Simulation summary

[PBE] strontium monofluoride (#123): formation energy = -1.90 eV/atom
[r²SCAN+U] CoVCl6 (#5): volume = 24.3 Å³/atom
[r²SCAN+rVV10] TiMnIr2 (#225): formation energy = -0.77 eV/atom
[HSEsol] monoclinic potassium hexachlorotellurate: volume = 29.7 Å³/atom; vs experiment: K2TeCl6 (Fm-3m): volume = 28.96 Å³/atom (diffraction)
[r2SCAN] CoZn3 (#221): volume = 12.7 Å³/atom
[r²SCAN+rVV10] Cr(OH)3 (P1): theoretical least direct gap = 3.46 eV
[r²SCAN+rVV10] TlSnF3 (P1): net magnetic moment = 0.00 μB/atom
[r²SCAN+rVV10] Y2AsI2 (#164): formation energy = -1.73 eV/atom